Calculated properties

formula	space group	case	functional	result	experiment
KInS	P21/m	+2% biaxial strain in the (001) plane	r2SCAN meta-GGA	lattice constant a 6.238 Å; lattice constant b 4.514 Å; lattice constant c 7.347 Å; density 3.287 g/cm³; mean distance to the nearest neighbour 2.830 Å; shortest distance from In to its first shell of neighbours 2.634 Å	-
Ru₂ZrSi	Fm-3m	pressure: 3 GPa	r2SCAN meta-GGA	lattice constant a 6.155 Å; density 9.157 g/cm³; mean distance to the nearest neighbour 2.665 Å; shortest distance from Ru to its first shell of neighbours 2.665 Å; longest distance from Ru to its first shell of neighbours 2.665 Å; change in volume -1.221 %	-
K₂TeBr₄I₂	I4/m	-1.5% isotropic strain within the (001) plane	r2SCAN meta-GGA	lattice constant a 7.522 Å; lattice constant c 11.69 Å; density 3.913 g/cm³; mean distance to the nearest neighbour 2.949 Å; shortest distance from Br to its first shell of neighbours 2.719 Å; longest distance from Br to its first shell of neighbours 2.719 Å	-
Mg₂SrP₂	P-3m1	uniaxially strained by +2.4% along [0001]	r2SCAN meta-GGA	lattice constant a 4.276 Å; lattice constant c 7.431 Å; density 2.797 g/cm³; mean distance to the nearest neighbour 2.705 Å; shortest distance from Mg to its first shell of neighbours 2.588 Å; longest distance from Mg to its first shell of neighbours 2.670 Å	-
Al₄Co₆NbTa	I4/mmm	-	r2SCAN meta-GGA	lattice constant a 3.937 Å; lattice constant c 18.77 Å; density 8.397 g/cm³; mean distance to the nearest neighbour 2.476 Å; shortest distance from Ta to its first shell of neighbours 2.671 Å; longest distance from Ta to its first shell of neighbours 2.784 Å	-
CuLaMgP₂	P3m1	-1.6% isotropic strain within the (11-20) plane	r2SCAN meta-GGA	lattice constant a 4.109 Å; lattice constant c 6.812 Å; density 4.750 g/cm³; mean distance to the nearest neighbour 2.549 Å; shortest distance from Cu to its first shell of neighbours 2.450 Å; longest distance from Cu to its first shell of neighbours 2.558 Å	-
Al₅N₂P₂Sb	R3m	uniaxially strained by +0.75% along [11-20]	r2SCAN meta-GGA	lattice constant a 3.595 Å; lattice constant c 46.36 Å; density 3.310 g/cm³; mean distance to the nearest neighbour 2.116 Å; shortest distance from Al to its first shell of neighbours 1.859 Å; longest distance from Al to its first shell of neighbours 2.355 Å	-
AlB₄N₅	Imm2	+2% isotropic strain within the (001) plane	r2SCAN meta-GGA	lattice constant a 2.710 Å; lattice constant b 13.67 Å; lattice constant c 3.722 Å; density 3.378 g/cm³; mean distance to the nearest neighbour 1.604 Å; shortest distance from B to its first shell of neighbours 1.551 Å	-
CdPb₃Te₄	Pmmm	-	r2SCAN meta-GGA	lattice constant a 4.528 Å; lattice constant b 6.476 Å; lattice constant c 9.060 Å; density 7.779 g/cm³; mean distance to the nearest neighbour 3.159 Å; shortest distance from Cd to its first shell of neighbours 3.088 Å	-
ordered Si₀.₅Ge₀.₂₅Sn₀.₂₅	Fmm2	uniaxially strained by +1% along [001]	r2SCAN meta-GGA	lattice constant a 4.043 Å; lattice constant b 9.669 Å; lattice constant c 10.44 Å; density 4.029 g/cm³; mean distance to the nearest neighbour 2.450 Å; shortest distance from Ge to its first shell of neighbours 2.429 Å	-
Al₂Ru	Fddd	pressure: 8 GPa	DFT (PBEsol)	lattice constant a 4.638 Å; lattice constant b 7.852 Å; lattice constant c 8.671 Å; density 6.522 g/cm³; mean distance to the nearest neighbour 2.536 Å; shortest distance from Ru to its first shell of neighbours 2.536 Å	Al2Ru (Fddd): a = 4.716, b = 8.011, c = 8.788 Å (powder, X-ray Rietveld refinement, on the paper's own axes); Al2Ru (Fddd) at ambient pressure: density = 6.206 g/cm³ (X-ray)
FeTi₄	I4/m	pressure: 12 GPa	r2SCAN meta-GGA	lattice constant a 6.958 Å; lattice constant c 2.931 Å; density 5.789 g/cm³; mean distance to the nearest neighbour 2.500 Å; shortest distance from Ti to its first shell of neighbours 2.500 Å; longest distance from Ti to its first shell of neighbours 2.931 Å	-